First-principles data

| Crystal | Space group | Case | measured | Method | Remark | Electron work function [eV] |
|---|---|---|---|---|---|---|
| α-scandium(0001) surface | - | 5.1 Å thick film | Sc (P63/mmc): work function 3.5 eV | LDA | - | 3.55 |
| silver(111) surface | Fm-3m | 18.7 Å thick film | work function 4.48 eV ((111) face) | rev-vdW-DF2 | - | 4.69 |
| Zr2CN(11-20) surface | R-3m | 4.9 Å thick film | - | optB88-vdW | - | 3.62 |
| ordered W0.5Mo0.5(010) surface | Cmmm | 4.5 Å thick film | - | r²SCAN+rVV10 | - | 4.57 |
| tantalum disilicide | - | film with its surfaces parallel to the (001) planes, approximately 8 Å thick, with Al on the outermost Si sites | - | GGA-PBE | - | 3.09 |
| WTiNaO4 | - | neutral Na vacancy in a sheet, 28-atom simulation cell | - | r²SCAN | doubtful | 6.73 |
| AuCu5 | - | (001) film, about 13 Å thick ({111} on the underlying cubic axes) | - | r²SCAN | - | 4.78 |
| Fe3Pd(110) surface | Fm-3m | 8.3 Å thick film | - | GGA-PBE | - | 4.46 |
| FeB-type titanium monoboride(001) surface | - | 6.8 Å thick film | - | GGA-PBE | - | 3.63 |
| W | Im-3m | (110) surface, 4.5 Å film | work function 5.24 eV (single crystal, (110) face, 300 K, photoemission) | optB88-vdW | - | 4.78 |
| NbW | - | film with its surfaces parallel to the (100) planes, approximately 10 Å thick, with Ta on the outermost Nb sites | - | optB88-vdW | - | 4.30 |
| CoAl | R-3m | (10-10) surface, 3.9 Å film | - | GGA-PBE | - | 4.01 |
| tantalum(111) surface | Im-3m | 22.0 Å thick film | work function 4 eV (single crystal, (111) face, linear temperature fit extrapolated to 0 K, thermionic emission) | LDA | - | 4.13 |
| W3Mo | Cmmm | (010) surface, 6.7 Å film | - | r²SCAN | - | 4.85 |
| manganese phosphorus trisulfide | C2/m | free-standing 2D crystal, 1-layer-thick film | MnPS3 (layered MPS3 structure, C2/m): work function 5.45 eV (few layers, 13 layers, (001) face, ARPES secondary electron cutoff) | LDA | not the ground state | 5.35 |
| fluorite-type Sn2Pt(111) surface | - | 15.1 Å thick film | - | MS2 | - | 4.22 |
| ordered Hf0.5Ti0.5N(110) surface | P4/mmm | 6.6 Å thick film | - | GGA-PBE | - | 2.48 |
| MoTiN2(11-20) surface | P-6m2 | 4.3 Å thick film | - | GGA-PBEsol | - | 3.91 |
| NbTaV2As4Br4 | - | free-standing 2D crystal | - | optB86b-vdW | doubtful | 4.14 |
| hcp copper(10-11) surface | P6_3/mmc | 9.8 Å thick film | Cu (Fm-3m): work function 4.59 eV | GGA-PBEsol | - | 4.69 |
| Sn2Ge2H | - | sheet, with Cl for the outermost H | - | PBE+D3(BJ) | - | 5.92 |
| InZr2C MAX phase(10-10) surface | P6_3/mmc | 11.5 Å thick film | - | r²SCAN | - | 3.47 |
| NbTi2Zr2N5(100) surface | C2/m | 18.2 Å thick film | - | GGA-PBE | - | 4.11 |
| ReSTe(001) surface | F-43m | 5.1 Å thick film | - | PBE+rVV10L | - | 4.78 |